Lattice constant a: theory against experiment

SrAgP (P63/mmc)
- calculated, HSE06 hybrid DFT: 4.417 Å
- calculated, DFT (PBEsol): 4.353 Å
- calculated, r2SCAN meta-GGA: 4.407 Å
- measured: 4.409 Å (X-ray diffraction)

Nb3SnS6 (P6322)
- calculated, r2SCAN meta-GGA: 5.83 Å
- measured: 5.778 Å (single crystal, single-crystal X-ray diffraction)

CoFe (Pm-3m)
- calculated, DFT (PBEsol): 2.797 Å
- calculated, DFT-LDA: 2.763 Å
- measured: 2.85 Å (B2, 298 K)

LaCuOSe (P4/nmm)
- calculated, DFT (PBE): 4.075 Å
- calculated, HSE06 hybrid DFT: 4.058 Å
- calculated, DFT-LDA: 3.979 Å
- calculated, DFT (PBEsol): 4.017 Å
- calculated, rVV10: 4.106 Å
- calculated, r2SCAN meta-GGA: 4.055 Å
- calculated, PBE0: 4.058 Å
- calculated, RPBE: 4.115 Å
- measured: 4.067 Å (powder, X-ray diffraction)
- measured: 4.067 Å

Sr2FeMoO6 (I4/mmm)
- calculated, r2SCAN meta-GGA: 5.59 Å
- measured: 5.57 Å (double perovskite)
- measured: 5.58 Å (double perovskite, X-ray diffraction)

MgCu2-type BaPt2
- calculated, DFT (PBEsol): 7.892 Å
- calculated, r2SCAN meta-GGA: 7.989 Å
- measured: 7.92 Å (powder)

ScSiTe3 (R-3)
- calculated, HSE06+D3: 6.997 Å
- measured: 6.996 Å (powder, X-ray diffraction)
- measured: 7.006 Å (hexagonal)

AlB2-type NbB2
- calculated, r2SCAN+D3: 3.091 Å
- calculated, DFT (PBEsol): 3.096 Å
- calculated, PBE0: 3.098 Å
- calculated, r2SCAN meta-GGA: 3.101 Å
- calculated, HSE06 hybrid DFT: 3.085 Å
- calculated, DFT (PBE): 3.108 Å
- calculated, vdW-DF-cx: 3.105 Å
- calculated, DFT-LDA: 3.075 Å
- measured: 3.1 Å (hexagonal)
- measured: 3.089 Å (AlB2 type (C32), ideal composition, X-ray diffraction)
- measured: 3.086 Å (AlB2 type)
- measured: 3.09 Å (C32)

Ca5(PO4)3F (P63/m)
- calculated, r2SCAN meta-GGA: 9.357 Å
- calculated, revPBE+D3: 9.411 Å
- calculated, rev-vdW-DF2: 9.381 Å
- calculated, DFT-LDA: 9.196 Å
- calculated, DFT (PBEsol): 9.343 Å
- calculated, HSE06 hybrid DFT: 9.417 Å
- calculated, revPBE: 9.638 Å
- calculated, PBE0: 9.411 Å
- measured: 9.368 Å (hexagonal)
- measured: 9.367 Å (fluorapatite, synthetic)
- measured: 9.38 Å (H5_7 type)
- measured: 9.37 Å (apatite)

rhombohedral SbI3 (R-3)
- calculated, DFT (PBE): 7.674 Å
- calculated, MS2: 7.541 Å
- calculated, DFT-LDA: 7.283 Å
- calculated, PBE0: 7.833 Å
- calculated, OFR2: 7.417 Å
- calculated, DFT (PBEsol): 7.425 Å
- calculated, r2SCAN meta-GGA: 7.563 Å
- calculated, r2SCAN+D4: 7.476 Å
- measured: 7.5 Å (DO5)
- measured: 7.48 Å (BiI3 type)
- measured: 7.47 Å (hR8)

Zr2Ni12P7 (P-6)
- calculated, DFT (PBE): 8.988 Å
- measured: 8.994 Å (diffraction)

β-HfNI
- calculated, PBE+D3(BJ): 3.674 Å
- calculated, r2SCAN+D3(BJ): 3.679 Å
- measured: 3.689 Å (single crystal, single-crystal X-ray diffraction)